Computed values

When Bi2 Ge2 Te5 (R3m, No. 160) (under biaxial strain of -0.5% in the (0001) plane) is calculated with rev-vdW-DF2, the volume per atom is 31.6 Å3/atom.

When Al1 In1 O6 Sc1 Y1 (R3, No. 146) (uniaxial strain ∥ [1-100]: +1.5%) is calculated with hybrid DFT (HSE06), the calculated band gap Eg is 5.17 eV.

We ran LAK on Na1 O6 Sr1 Ta2 (Cmmm, No. 65) (+2% biaxial (001) strain at constant perpendicular cell length) and found that its calculated band gap Eg is 0.00 eV.

We ran DFT-PBE on Pt1 Si2 Ti1 (Pmn2_1, No. 31) (-3% biaxial (100) strain at constant perpendicular cell length) and found that its near-Fermi-level density of states (DOS, window half-width ≈ 0.2 eV) is 0.434 states/eV per atom, its elastic strain energy is 30.75 meV atom⁻¹ and its average in-plane stress (tensile positive) is -11.98 GPa.

We ran MACE-MPA-0 (machine-learned potential) on Ga3 P2 Sb1 (Imm2, No. 44) and found that its E_form is -0.32 eV per atom.

When Ge5 Sn1 (P3m1, No. 156) (P = 3 GPa) is calculated with TPSS, the near-Fermi-level density of states (DOS, window half-width ≈ 0.2 eV) is 0.043 states/eV per atom.

When bct elemental tin (I4/mmm, No. 139) (under biaxial strain of +2.4% in the (110) plane) is calculated with PET-OMat-S (machine-learned potential), the elastic strain energy is 2.572 meV atom⁻¹ and the average in-plane stress (tensile positive) is 0.238 GPa.

When GaAlNP (P3m1) is calculated with LAK (remark: doubtful: it includes the strain energy of another functional's geometry), the E_form is -0.58 eV per atom.

When Hf1 O6 Pb1 Sr1 Zr1 (F-43m, No. 216) is calculated with DFT-PBE, the volume per atom is 14.5 Å3/atom.

We ran MACE-MPA-0 (machine-learned potential) on Al2 La1 O6 Y1 (P4/mmm, No. 123) and found that its Hill-averaged shear modulus GH is 123.3 GPa, its Young's modulus (Voigt–Reuss–Hill average) is 305.2 GPa, its elastic stiffness constant C11 is 333.6 GPa, its elastic stiffness constant C12 is 126.9 GPa, its elastic stiffness constant C13 is 122.0 GPa and its elastic stiffness constant C33 is 338.5 GPa.

Experimentally, unstrained CsI (Pm-3m) has a band gap of 6.2 eV. We ran HSE06@PBE on CsI (Fm-3m) (+3% biaxial strain in the (111) plane) and found that its calculated Eg (direct) is 4.832 eV.

We ran DFT-PBE on GeSi2N4 (Pm) (-2.4% biaxial strain in the (100) plane) and found that its volume per atom is 11.1 Å3/atom.

When Bi2 Ge1 Hg1 (P3m1, No. 156) (cell parameters taken from HgSiBi2) is calculated with DFT-PBEsol, the mean nearest-neighbour distance is 2.758 Å and the ⟨dNN⟩ (Ge site, 4-fold coordination) is 2.795 Å.

We ran HSE06@PBE on C1 Ge1 O4 (C2, No. 5) (cell parameters taken from SiCO4) and found that its calculated Eg (direct) is 6.230 eV.

When Au1 Pt3 (Pm-3m, No. 221) is calculated with MACE-MPA-0 (machine-learned potential), the lowest zone-centre optic mode frequency (negative when imaginary) is 97.23 cm⁻¹.

We ran BLYP on B2 Cs1 Mn2 (I4/mmm, No. 139) and found that its near-Fermi-level density of states (DOS, window half-width ≈ 0.2 eV) is 0.468 states/eV per atom, its degree of spin polarisation around EF is -15.33 % and its largest local magnetic moment (spin contribution) is 1.994 μB.

When Ni2 Os1 Si1 (Fm-3m, No. 225) is calculated with SevenNet-l3i5 (machine-learned potential), the elastic stiffness constant C11 is 157.8 GPa, the elastic stiffness constant C12 is 259.7 GPa and the elastic stiffness constant C44 is -111.7 GPa.

We ran HSE06@PBE on O4 Si1 Sn1 (I4_1/a, No. 88) and found that its calculated Eg (direct) is 3.503 eV.

When Sn3Si (R3m) is calculated with DFT (r2SCAN), the volume per atom is 31.2 Å3/atom.

We ran B3LYP on Mg4 Se1 Te3 (P-4m2, No. 115) and found that its calculated band gap Eg is 3.53 eV.

When Ag2 C2 Fe1 O6 (R-3, No. 148) is calculated with DFT (r2SCAN), the largest local magnetic moment (spin contribution) is 3.690 μB.

In experiments on BaSnO3 (cubic perovskite, Pm-3m), the band gap is 2.99 eV (single crystal, 298 K, indirect, melt-grown, undoped, optical absorption). We ran DFT-PBE on BaSnO3 (Imma) (on the lattice of BaPbO3) and found that its calculated band gap Eg is 0.17 eV.

When S3 Te1 Ti2 (P3m1, No. 156) is calculated with PBE+D3(BJ), the E_form is -1.10 eV per atom.

In the lab, CuS (P63/mmc) at ambient pressure shows a volume of 16.96 Å³/atom (295 K, diffraction). We ran DFT-PBE on cupric sulfide (P4_2/mmc, No. 131) (P = 5 GPa) and found that its volume per atom is 17.3 Å3/atom.